First-principles data

| Crystal | Space group | Case | Functional | Remark | Result | experiment |
|---|---|---|---|---|---|---|
| CsRbO | R3m | (11-20) slab, 8.2 Å slab | HSE06 | - | theoretical electronic band gap 1.45 eV | - |
| La3MnGa3Ge2 | P-62m | (10-10) surface, 6.2 Å film | HSE06 | not the ground state | theoretical electronic band gap 0.00 eV | - |
| MgScZr | - | (100) film, about 8 Å thick | r2SCAN | - | workfunction 3.15 eV | - |
| PdNi3Se6 | R3 | neutral Pd-on-Ni antisite defect (PdNi) (site 3 of 3), 30-atom supercell | HSE06 | - | density of states within about 0.4 eV of the Fermi energy 0.419 states/eV per atom | - |
| Cr2RhN | R3m | (11-20) slab, 8.0 Å slab | SCAN+rVV10 | doubtful: it includes the strain energy of another functional's geometry | surface formation energy 2.89 J/m² | - |
| Pb4SSe2Te | C2/m | (001) slab, 21.3 Å slab | r2SCAN | - | EA 4.31 eV | - |
| SrAu5Ga | I-4m2 | - | HSE06 | - | theoretical electronic band gap 0.00 eV | - |
| SrCaCu2P2 | P-3m1 | neutral missing Cu atom (VCu), 24-atom supercell | r2SCAN-L | - | density of states within about 0.4 eV of the Fermi energy 0.173 states/eV per atom | - |
| TaW2Mo | P4mm | - | HSE06 | - | density of states within about 0.2 eV of the Fermi energy 0.327 states/eV per atom; Fermi-surface average of vF 8.298 10⁵ m/s | - |
| CuTeSe | P213 | - | PBEsol | - | density of states within about 0.4 eV of the Fermi energy 0.612 states/eV per atom | - |
| SrAuBiSe3 | P21/m | neutral missing Bi atom (VBi), 24-atom supercell | PBEsol | - | mean outward NN displacement Δr around the defect 0.011 Å; maximum host-atom displacement Δr_max 0.516 Å | - |
| Fe2CoNi | P-6m2 | neutral missing Ni atom (VNi), 36-atom supercell | PBEsol | - | mean outward NN displacement Δr around the defect -0.032 Å; maximum host-atom displacement Δr_max 0.056 Å | - |
| Y4AgSeS2 | P2/m | neutral Ag-on-Se antisite defect (AgSe), 32-atom supercell | r2SCAN | - | density of states within about 0.4 eV of the Fermi energy 0.514 states/eV per atom | - |
| ordered PbS0.75Se0.25 | Pmmm | substitutional Te impurity at the Se site (TeSe), site fraction 1/4 | r2SCANh | - | theoretical largest eigenvalue gap in the neighborhood of the Fermi level 1.026 eV; theoretical gap between the highest occupied and lowest unoccupied levels 1.026 eV | - |
| InSb-IV | Cmcm | - | PBEsol | - | V/N 27.2 A^3/atom | InSb (F-43m): volume 33.98 Å³/atom (diffraction) |
| BaMnP | P4/nmm | (100) slab, 7.5 Å slab | PBEsol | - | magnetic moment 0.54 Bohr magnetons per atom | - |
| AlB2-type magnesium diboride | P6/mmm | substitutional C impurity at the B site (CB), site fraction 1/48 | r2SCAN+rVV10 | - | energy of substitution 0.08 eV | - |
| BiGaO3 | Pnma | (001) slab, 10.8 Å slab | r2SCAN+D3(BJ) | doubtful: the cells may differ in a second way, such as a distortion that only some of them made, so their differences needn't come from the stated change | EA 2.10 eV | - |
| Ba3Sr2Al5Sn | P-6m2 | neutral missing Sr atom (VSr), 33-atom supercell | r2SCAN | - | mean outward NN displacement Δr around the defect -0.089 Å; maximum host-atom displacement Δr_max 0.567 Å | - |
| YNi6Ge6 | P6/mmm | - | PET-OMat-S (machine-learned potential) | - | V/N 14.0 A^3/atom | - |
| YRh2B2C | - | (100)-oriented slab, roughly 8 Å in thickness, outermost Rh sites occupied by Pd | r2SCAN | doubtful | density of states within about 0.2 eV of the Fermi energy 0.264 states/eV per atom | - |
| Pd2In | C2/m | (110) surface, 14.7 Å film | BEEF-vdW | - | workfunction 4.55 eV | - |
| NiHfAs2 | P4/nmm | (100) slab, 5.7 Å slab | LDA | - | density of states within about 0.2 eV of the Fermi energy 0.599 states/eV per atom | - |
| Sc3HfZr2Ru3Ir3 | Imm2 | - | PET-OMat-S (machine-learned potential) | - | Hill-averaged shear modulus GH 80.57 GPa; Young's modulus (Voigt–Reuss–Hill average) 209.2 GPa; highest zone-center phonon frequency of the computed cell 283.0 cm^-1; energy relative to the composition-weighted average of ScZrRuIr and ScHfRuIr in their F-43m forms 0.580 meV atom⁻¹; ν (Hill average) 0.298; longitudinal wave velocity of the polycrystalline aggregate 5.021 km s⁻¹ | - |
| RuPt2Al4 | R-3m | Ag substituting for Pt, 1 in 8 | HISS | doubtful | density of states within about 0.4 eV of the Fermi energy 0.172 states/eV per atom | - |
| HCoOCl | P63mc | (11-20) slab, 8.2 Å slab | HSE06 | - | VBM depth below vacuum 7.52 eV | - |
| SrCuCrAs2 | I-4m2 | Ca substituting for Sr, 1 in 5 | r2SCAN | - | density of states within about 0.4 eV of the Fermi energy 0.380 states/eV per atom; spin polarisation in the vicinity of the Fermi level 89.86 %; total spin magnetic moment of the cell 15 Bohr magnetons; maximum spin magnetic moment on a single atom 3.249 Bohr magnetons | - |
| TiV3 | P4/nmm | - | r2SCAN | - | lattice parameter along the a axis 3.009 Å; unit cell dimension c 12.59 Å; calculated density 5.845 g/cc; average nearest-neighbor distance ⟨dNN⟩ 2.600 Å; smallest interatomic separation 2.547 Å | - |
| RhPtGe | F-43m | - | HSE06 | - | bulk modulus K 210 GPa | - |
| Pt2Al3 | P-3m1 | substitutional In impurity at the Pt site (InPt), 8.33% In substitution | vdW-DF-C09 | - | density of states within about 0.4 eV of the Fermi energy 0.188 states/eV per atom | - |
| Sc2RuZn4 | P4/nmm | substitutional Ga impurity at the Zn site (GaZn), site fraction 1/16 | SevenNet-0 (machine-learned potential) | - | energy of substitution -0.42 eV | - |
| CaNiAgGe | P4/nmm | - | PBEsol | - | second-order elastic constant C33 60.18 GPa; second-order elastic constant C44 9.07 GPa; ν (Hill average) 0.375; longitudinal wave velocity of the polycrystalline aggregate 3.611 km s⁻¹; speed of sound (shear waves, polycrystal) 1.615 km s⁻¹; Debye temperature (elastic) 202.9 K | - |